Simulation summary

According to PBEsol, CsCl-type YCu has a volume per atom of 20.1 A^3/atom.

According to PET-MAD-S 1.6 (machine-learned potential), Al1 As1 In2 P2 [P3m1] ((0001) in-plane biaxial strain of -1.5%) has a volume per atom of 24.2 A^3/atom.

At the HSE12 level, As5 Sb1 Y3 Zr3 [Cm] shows a volume per atom of 22.7 A^3/atom.

According to r2SCAN, V2Ir3Al [P4/mmm] has a volume per atom of 13.6 A^3/atom.

At the PET-OMAD-S (machine-learned potential) level, Al1 Ba1 Mg1 [I4/mmm] shows a volume per atom of 30.8 A^3/atom.

According to r2SCAN+SOC, Al1 As3 Ga3 Sb1 [P3m1] has a volume per atom of 24.3 A^3/atom.

According to optB88-vdW, ordered W₀.₅Mo₀.₅Pt [Pmmm] has a volume per atom of 15.6 A^3/atom.

According to rVV10, Pb3 S4 Se2 Sn3 [P1] has a volume per atom of 28.4 A^3/atom.

At the PBEsol level, B2 Co1 Ni1 Sc1 [I4̄m2] shows a volume per atom of 9.9 A^3/atom.

At the PBEsol level, Ag2 Be1 Si1 Te4 [I4̄2m] shows a volume per atom of 27.4 A^3/atom.

At the optPBE-vdW level, Nb1 Ni3 [Pm3̄m] shows a volume per atom of 12.6 A^3/atom. Experiment gives Nb1 Ni3 (Pmmn) a volume of 12.32 Å³/atom (diffraction).

According to PBEsol, Ca1 Li2 Rb2 Se4 Zn1 [C222] has a volume per atom of 26.8 A^3/atom.